First-principles data

NbFeSe4 (P-6m2), [11-20] axis strained uniaxially by -0.75% | rev-vdW-DF2 | volume 20.2 Å³/atom
In4Sb3Bi (P-4m2) | SevenNet-0+D3(BJ) (machine-learned potential) | volume 35.9 Å³/atom
monoclinic sodium hydroxide | DFT (PBE) | volume 11.1 Å³/atom [experiment: volume = 10.98 Å³/atom (diffraction)]
ordered Si0.25Ge0.75 (P3m1) | Tersoff (force field) | volume 21.9 Å³/atom